DFT results

InRhIrTi (I-4m2), -0.5% biaxial strain in the (001) plane
functional: r²SCAN
cell length a: 4.198 Å
lattice parameter c: 7.039 Å
crystal density: 12.25 g cm⁻³
mean NN distance: 2.739 Å
shortest Ti–neighbor distance in the first coordination shell: 2.739 Å
longest center-to-vertex distance in the Ti coordination polyhedron: 2.969 Å

ordered Mo1.5W0.5N (Pmm2), +2% uniaxial strain along [001]
functional: r²SCAN
cell length a: 2.855 Å
length of lattice vector b: 4.178 Å
lattice parameter c: 6.083 Å
crystal density: 11.44 g cm⁻³
mean NN distance: 2.118 Å
shortest N–neighbor distance in the first coordination shell: 2.105 Å

strontium thioaluminate (I422)
functional: r²SCAN
cell length a: 7.494 Å
lattice parameter c: 5.895 Å
crystal density: 2.707 g cm⁻³
mean NN distance: 2.390 Å

AlCuBe2Te4 (I-42m), at 1.5 GPa
functional: r²SCAN
cell length a: 5.790 Å
lattice parameter c: 11.65 Å
crystal density: 5.266 g cm⁻³
mean NN distance: 2.485 Å
shortest Te–neighbor distance in the first coordination shell: 2.457 Å
longest center-to-vertex distance in the Te coordination polyhedron: 2.602 Å

MoTiSi2 (Pmm2)
functional: PBEsol
cell length a: 3.066 Å
length of lattice vector b: 3.998 Å
lattice parameter c: 4.660 Å
crystal density: 5.813 g cm⁻³
mean NN distance: 2.600 Å

Ta2HfN (P4/nmm), at 4 GPa
functional: r²SCAN
cell length a: 3.270 Å
lattice parameter c: 11.11 Å
crystal density: 15.50 g cm⁻³
mean NN distance: 2.301 Å
shortest N–neighbor distance in the first coordination shell: 2.123 Å
longest center-to-vertex distance in the N coordination polyhedron: 2.313 Å

MnCr2 (Cmcm), -1.6% biaxial strain in the (010) plane
functional: r²SCAN
cell length a: 2.763 Å
length of lattice vector b: 12.04 Å
lattice parameter c: 3.912 Å
crystal density: 8.113 g cm⁻³
mean NN distance: 2.395 Å
shortest Mn–neighbor distance in the first coordination shell: 2.395 Å

Ga2ZnTi (P4/mmm)
functional: r²SCAN
cell length a: 3.928 Å
lattice parameter c: 3.848 Å
crystal density: 7.066 g cm⁻³
mean NN distance: 2.750 Å

Pt2S2SeTe (Pm)
functional: r2SCAN+D3(BJ)
cell length a: 5.043 Å
length of lattice vector b: 3.726 Å
lattice parameter c: 6.465 Å
crystal density: 9.034 g cm⁻³
mean NN distance: 2.481 Å
avg. distance from Pt to its 6 NNs: 2.506 Å

CaMg2Bi2 (P-3m1), at 2 GPa
functional: r²SCAN
cell length a: 4.680 Å
lattice parameter c: 7.565 Å
crystal density: 5.863 g cm⁻³
mean NN distance: 2.954 Å
shortest Ca–neighbor distance in the first coordination shell: 3.258 Å
longest center-to-vertex distance in the Ca coordination polyhedron: 3.258 Å
experiment: CaMg2Bi2 (Al2CaSi2 type, P-3m1) at ambient pressure: density = 5.8 g/cm³ (direct density measurement); CaMg2Bi2 (P-3m1) at ambient pressure: a = 4.724, c = 7.651 Å (173 K, diffraction)

La2Zn2GeIn (Amm2)
functional: PBEsol
cell length a: 7.830 Å
length of lattice vector b: 4.558 Å
lattice parameter c: 7.901 Å
crystal density: 7.019 g cm⁻³
mean NN distance: 2.841 Å
avg. distance from In to its 3 NNs: 2.633 Å

orthorhombic NiGe (Pnma), +1.6% biaxial strain in the (010) plane
functional: r²SCAN
cell length a: 5.368 Å
length of lattice vector b: 3.392 Å
lattice parameter c: 5.903 Å
crystal density: 8.117 g cm⁻³
mean NN distance: 2.334 Å
shortest Ge–neighbor distance in the first coordination shell: 2.334 Å
experiment: NiGe (Pnma): a = 5.381, b = 3.428, c = 5.811 Å (diffraction, on the paper's own axes)